Calculated properties

compound & space group & system & method & volume [Å³/atom] & experiment \\
\hline
CuAg & Pm-3m & - & AM05 & 14.0 & - \\
InGa2Al3N6 & Cm & - & MACE-MPA-0 (machine-learned potential) & 11.8 & - \\
CaCu5-type YCo₅ & - & (0001)-plane biaxial strain: -1% & SevenNet-l3i5 (machine-learned potential) & 13.7 & unstrained YCo5 (P6/mmm): volume = 13.88 Å³/atom (diffraction) \\
hcp elemental ruthenium & P6₃/mmc, #194 & under 8 GPa & WC & 13.2 & Ru (P63/mmc) at ambient pressure: volume = 13.57 Å³/atom (diffraction) \\
hexagonal MoCrC₂ & P6₃/mmc, #194 & (0001)-plane biaxial strain: -0.5% & DFT-PBEsol & 9.1 & - \\
beta-titanium & - & under 20 GPa & DFT-PBE & 14.9 & Ti (Im-3m) at ambient pressure: volume = 17.68 Å³/atom (298 K, diffraction) \\
orthorhombic cobalt digermanide (CoGe₂) & Cmce, #64 & - & PET-MAD-S 1.6 (machine-learned potential) & 14.0 & - \\
trigonal lithium hexafluoromanganate(IV) (Li₂MnF₆) & P3̄1m, #162 & - & DFT-PBEsol & 9.7 & Li2MnF6 (P-3m1): volume = 10.44 Å³/atom (diffraction) \\
cubic AlCu & Pm3̄m, #221 & - & DFT (LDA) & 12.5 & AlCu (C2/m): volume = 14.03 Å³/atom (diffraction) \\
orthorhombic ordered WGe₀.₅Si₁.₅ & Amm2, #38 & (001)-plane biaxial strain: -1.5% & DFT-PBEsol & 13.4 & - \\
cubic ordered K₀.₅Na₀.₅ZnF₃ & Fm3̄m, #225 & under 6 GPa & PBE+D3(BJ) & 12.5 & - \\
WZ indium monophosphide & - & - & PET-OMAD-S (machine-learned potential) & 25.4 & InP (F-43m): volume = 25.41 Å³/atom (diffraction) \\
tetragonal ordered Sc₀.₅Al₀.₅N & I4₁/amd, #141 & (001)-plane biaxial strain: +0.8% & SevenNet-0 (machine-learned potential) & 10.3 & - \\
tetragonal CoZrP₂ & P4/nmm, #129 & uniaxial strain ∥ [001]: +3% & DFT-PBE & 14.6 & - \\
tetragonal Pb₂ZnH₆ & I4/mmm, #139 & - & PET-MAD-S 1.6 (machine-learned potential) & 11.4 & - \\
CaAl2HfO6 & Imm2 & at 3 GPa & PET-OMat-S (machine-learned potential) & 10.0 & - \\